Computed values

At the r2SCAN, of the electrons alone, at long wavelengths level, SrHfN2 [P63/mmc] shows a birefringence of 0.018 and a refractive index of 2.876.
At the DFT-r2SCAN level, CsKLiGaF6 [R-3m, #166] shows a volume of 14 Å³ per atom.
At the DFT-r2SCAN level, SrMg3Sb2H2 [P-3m1] shows a density of 3.81 g/cm³ and an energy above competing phases of 171 meV/atom.
At the DFT-r2SCAN level, MgNi2Sn [Fm-3m, #225] shows an energy of formation of -0.2 eV per atom.
At the r2SCAN+rVV10 level, Li2Br3(ClO4) [P2, #3] shows a volume of 20 Å³ per atom.
When GeBr2 (P21/c) is measured, the volume is 30.49 Å³/atom (diffraction). At the r2SCAN+D4 level, GeBr2 [P-3m1, #164] shows a volume of 30 Å³ per atom.
At the an independent-particle absorption spectrum (r2SCAN, shifted to HSE06's gap) level, BaAgP [P63/mmc, #194] (gap: HSE06, wavelength: 589, thickness: 500) shows a theoretical height of the onset of absorption above the band gap of 0.07 eV, a spread of the onset of absorption between polarisations of 1.06 eV, an absorption coefficient at 589 nm of 12.92 per μm and a limiting solar efficiency of a film 500 nm thick of 27.9 %.
At the DFT-PBEsol level, LuRh2Sn [I4/mmm, #139] shows a volume of 17 Å³ per atom.